{"compound": "O6 Th1 Zr2", "space_group": "#12", "method": "rVV10", "remark": "doubtful: it includes the strain energy of another functional's geometry", "ΔEf [eV per atom]": -3.8}
{"compound": "Ca1 I8 Pb3", "system": "two-dimensional structure, +1.5% equibiaxial in-plane strain", "method": "PBE", "total energy per atom referenced to zero strain [meV/atom]": 1.647, "average in-plane stress σ2D (+ tensile, − compressive) [N/m]": 0.274}
{"compound": "Nb1 S2", "system": "two-dimensional structure, εyy = +3%, other strain components zero, y in-plane and ⊥ shortest lattice vector", "method": "PBE", "density of states within about 0.2 eV of the Fermi energy [states/eV per atom]": 0.924, "total energy per atom referenced to zero strain [meV/atom]": 8.292, "σ2D (uniaxial, tensile positive) [N/m]": 2.896}
{"compound": "ordered Ba0.5Ca0.5Mg2As2", "space_group": "#10", "method": "PET-OMAD-S (machine-learned potential)", "ΔEf [eV per atom]": -0.9}
{"compound": "ordered Hf0.5Zr0.5N", "space_group": "#123", "method": "PBEsol", "density of states within about 0.2 eV of the Fermi energy [states/eV per atom]": 0.307, "mean magnitude of the group velocity on the Fermi surface [10⁵ m/s]": 10.13, "modulus of rigidity (Hill average) [GPa]": 165.9, "Hill-averaged Young's modulus [GPa]": 415.7, "single-crystal elastic constant C11 [GPa]": 493.0, "single-crystal elastic constant C12 [GPa]": 229.7}
{"compound": "As1 Ga1 P2 Se6", "space_group": "#4", "method": "PBE0@PBE", "calculated band gap [eV]": 1.6}
{"compound": "Be3 Mg1 O4", "space_group": "#156", "method": "PBE", "B0 [GPa]": 170}
{"compound": "O5 Sb1 Ta1", "space_group": "#6", "method": "r2SCAN", "remark": "doubtful: it includes the strain energy of another functional's geometry", "ΔEf [eV per atom]": -2.3}
{"compound": "Hf2AgCd", "space_group": "P4mm", "system": "-1.5% biaxial strain in the (001) plane", "method": "PBE", "density of states within about 0.2 eV of the Fermi energy [states/eV per atom]": 0.438, "mean magnitude of the group velocity on the Fermi surface [10⁵ m/s]": 4.976, "total energy per atom referenced to zero strain [meV/atom]": 2.633, "mean in-plane normal stress in the tension-positive convention [GPa]": -1.410}
{"compound": "beta-Si3N4", "system": "-1% uniaxial deformation along [0001]", "method": "LDA", "total energy per atom referenced to zero strain [meV/atom]": 1.694, "σ (uniaxial, tension positive) [GPa]": -5.293}
{"compound": "ordered Zr0.5Ti0.5O2", "space_group": "#119", "system": "under biaxial strain of -2% in the (001) plane", "method": "LDA", "calculated minimum direct energy gap [eV]": 2.675, "experiment": "unstrained Zr0.5Ti0.5O2 (alloy, Pbcn): band gap 3.65 eV (diffuse reflectance at room temperature)"}
{"compound": "O6 Si2 Ti1", "space_group": "#21", "system": "P2 ordering, 67% unlike pairs", "method": "PBE", "unit cell dimension a [angstrom]": 5.421, "b lattice parameter [angstrom]": 9.136, "c-axis length [angstrom]": 5.874, "ρ [g/cm³]": 2.286, "mean nearest-neighbour distance [angstrom]": 1.658}
{"compound": "Sn2PbSiO8", "space_group": "P2", "method": "RPBE+D3", "remark": "doubtful: it includes the strain energy of another functional's geometry", "ΔEf [eV per atom]": -1.5}
{"compound": "MgCoO2", "space_group": "P4/mmm", "method": "r2SCAN", "net magnetic moment μ [μB/atom]": 0.4}
{"compound": "As2 Ge1 Zn1", "space_group": "#160", "method": "SevenNet-0 (machine-learned potential)", "Debye temperature from elastic wave velocities [K]": 166.8, "experiment": "As2 Ge1 Zn1 (I-42d): Debye temperature 263 K (from elastic constants)"}
{"compound": "N1 Nb1 Ta1", "space_group": "#129", "method": "PBE", "ΔEf [eV per atom]": -0.7}
{"compound": "K2 O2 Pd1", "space_group": "#71", "method": "PBEsol", "remark": "without LO-TO splitting", "ω_max(Γ) [cm-1]": 522}
{"compound": "Fe1 Ni1", "space_group": "#221", "method": "LDA", "net magnetic moment μ [μB/atom]": 1.7, "experiment": "Fe0.5Ni0.5 (alloy, Fm-3m): saturation moment per atom 1.65 μB (magnetisation)"}
{"compound": "Mg3 Mn1 O4", "space_group": "#221", "system": "+2% biaxial strain in (001), no Poisson relaxation", "method": "PBEsol", "mean nearest-neighbour distance [angstrom]": 2.131, "minimum first-shell coordination distance d_min of Mg [angstrom]": 2.131, "longest Mg–neighbour distance in the first coordination sphere [angstrom]": 2.174}
{"compound": "ordered Mg0.5Zn0.5O", "space_group": "#160", "system": "under biaxial strain of -4.5% in the (0001) plane", "method": "PBE", "unit cell dimension a [angstrom]": 3.123, "c-axis length [angstrom]": 16.41, "ρ [g/cm³]": 4.372, "mean nearest-neighbour distance [angstrom]": 1.955, "minimum first-shell coordination distance d_min of Zn [angstrom]": 1.975, "longest Zn–neighbour distance in the first coordination sphere [angstrom]": 1.979}
{"compound": "Nb1 Ni1 Si1", "space_group": "#216", "method": "revPBE", "softest optical mode frequency at q = 0 (negative if unstable) [cm-1]": 255.6}
{"compound": "Cr2 Hf1 Mo4 Nb1", "space_group": "#123", "method": "r2SCAN", "ΔEf [eV per atom]": 0.2}
{"compound": "Ge1 Pd1 Pt1 Si1", "space_group": "#6", "system": "uniaxial [001] strain of -3.6%, laterally clamped", "method": "r2SCAN", "mean nearest-neighbour distance [angstrom]": 2.425, "minimum first-shell coordination distance d_min of Ge [angstrom]": 2.449, "longest Ge–neighbour distance in the first coordination sphere [angstrom]": 2.877}
{"compound": "ordered In0.75Ga0.25Te0.5Se0.5", "system": "two-dimensional structure, uniaxial strain εyy = +2%, y in-plane and ⊥ shortest lattice vector", "method": "SCAN", "remark": "doubtful", "ionisation energy [eV]": 5.8}
{"compound": "ordered CrSe0.5Te0.5", "space_group": "#164", "method": "PBE", "remark": "doubtful", "density of states within about 0.2 eV of the Fermi energy [states/eV per atom]": 0.559, "spin polarization P close to the Fermi level [%]": 48.41}
{"compound": "Pb3Ti2SnO9", "space_group": "P4mm", "system": "+1.5% biaxial strain in the (001) plane", "method": "PBEsol", "strain perpendicular to the (001) plane [%]": -2.735}
{"compound": "Ag2 Ge1 Li4 Zn1", "space_group": "#160", "method": "MACE-MPA-0 (machine-learned potential)", "ΔEf [eV per atom]": -0.3}
{"compound": "Zn4SnSeTe4", "space_group": "P4mm", "method": "PET-MAD-S 1.6 (machine-learned potential)", "ΔEf [eV per atom]": -0.1}
{"compound": "Ge2 O6 Ti1", "space_group": "#5", "system": "-1.5% uniaxial deformation along [001]", "method": "PBEsol", "longest Ge–neighbour distance in the first coordination sphere [angstrom]": 1.761, "mean ε_trans [%]": 0.344}
{"compound": "Cu", "method": "LDA", "density of states within about 0.2 eV of the Fermi energy [states/eV per atom]": 0.288, "mean magnitude of the group velocity on the Fermi surface [10⁵ m/s]": 11.16, "modulus of rigidity (Hill average) [GPa]": 62.90, "Hill-averaged Young's modulus [GPa]": 169.6, "single-crystal elastic constant C11 [GPa]": 229.3, "single-crystal elastic constant C12 [GPa]": 164.7, "experiment": "shear modulus 44 GPa (approximate), Young's modulus 130 GPa (fcc), C11 168.3 GPa (fcc), C12 121.4 GPa (single crystal, 300 K)"}
{"compound": "t-Te", "method": "PBEsol", "volume [A^3/atom]": 32, "experiment": "volume 33.99 Å³/atom (diffraction)"}
{"compound": "In2AlAs2Sb", "space_group": "I-4m2", "method": "PET-MAD-S 1.6 (machine-learned potential)", "B0 [GPa]": 56}